{"formula": "Al2TeSe2", "sg": "I41md", "xc": "AFQMC on cohesion (against r²SCAN)", "AFQMC correction to E_coh [eV per atom]": 0.08}
{"formula": "Ho₂Au₃", "sg": "I4/mmm", "xc": "r2SCAN", "bulk modulus B0 [GPa]": 104}
{"formula": "KLiBeF₄ (112̄0)", "sg": "P6₃", "xc": "r2SCAN", "specific surface energy [J/m2]": 0.46}
{"formula": "Ca₅P₃H (101̄1)", "sg": "P6₃/mcm", "xc": "r²SCAN+rVV10", "remark": "perhaps lowered by a distortion", "specific surface energy [J/m2]": 0.99}
{"formula": "K3Ga2As2", "sg": "Immm", "case": "(001) surface", "xc": "r2SCAN", "specific surface energy [J/m2]": 0.19}
{"formula": "LiTlO2", "sg": "I41/amd", "xc": "HSE06", "calculated band gap [eV]": 1.24}
{"formula": "BaTe₄O₉", "sg": "C2/c", "xc": "r2SCAN", "magnetic moment per atom [μB/atom]": 0.00}
{"formula": "K₂Cu(CO₃)₂", "sg": "Fdd2", "xc": "r²SCAN+U", "energy gain of the most stable altermagnetic configuration over the lowest non-altermagnetic one [meV per magnetic atom]": -2.8}
{"formula": "Sc₂Ni₃Ge₅", "sg": "Cmc2₁", "xc": "r2SCAN", "mean atomic volume [Å³ per atom]": 15.1}
{"formula": "Fe₂Ni₇", "sg": "P3̄1m", "xc": "r2SCAN", "magnetic moment per atom [μB/atom]": 1.19}
{"formula": "RbSbO₂", "sg": "C2/c", "xc": "r2SCAN", "magnetic moment per atom [μB/atom]": 0.00}
{"formula": "BaBS3", "sg": "P1", "case": "(111) surface", "xc": "r2SCAN", "remark": "may be polar", "specific surface energy [J/m2]": 0.39}
{"formula": "Fe₂Si (011̄2)", "sg": "P3̄m1", "xc": "r2SCAN", "specific surface energy [J/m2]": 2.07}
{"formula": "Mg₄PdPt", "sg": "I422", "xc": "r2SCAN", "remark": "the crystal is unstable", "ΔE for loss of Mg(s) [eV per Mg atom]": 0.16}
{"formula": "La₄Ni₃Ge", "sg": "Pmm2", "xc": "r2SCAN", "calculated band gap [eV]": 0.00}
{"formula": "FeCo", "sg": "R-3m", "xc": "r2SCAN", "mean atomic volume [Å³ per atom]": 11.6, "expt.": "FeCo (Pm-3m): volume 11.66 Å³/atom (diffraction)"}
{"formula": "Ti₃Ir₃Al₂", "sg": "R3m", "xc": "r²SCAN+DMFT at 600 K with a fixed double counting, paramagnetic", "DMFT-calculated electronic gap of the paramagnet [eV]": 0.0, "equal-time local moment from DMFT [μB]": 2.023, "long-time μ_loc (DMFT) [μB]": 1.40}
{"formula": "LuFeB₄ (041)", "sg": "Pbam", "xc": "r2SCAN", "workfunction [eV]": 4.09}
{"formula": "Zr2NbH6", "sg": "I4/mmm", "xc": "r2SCAN", "bulk modulus B0 [GPa]": 153}
{"formula": "Er₃Fe₂Si₃ (021)", "sg": "Cmcm", "case": "nonmagnetic calculation", "xc": "PBEsol", "specific surface energy [J/m2]": 1.65}
{"formula": "SrMn₂As₂", "sg": "I4/mmm", "xc": "r²SCANh", "magnetic moment per atom [μB/atom]": 0.00}
{"formula": "rocksalt CaO", "sg": "Fm3̄m", "xc": "HSE06", "mean atomic volume [Å³ per atom]": 13.8, "expt.": "volume 13.92 Å³/atom (298 K, diffraction)"}
{"formula": "Ca₂Au₄Ga₃", "sg": "C2/m", "xc": "r2SCAN", "formation energy per atom [eV per atom]": -0.56}
{"formula": "CaNi4In6", "sg": "I-42m", "case": "(100) surface, no spin", "xc": "r2SCAN", "workfunction [eV]": 3.99}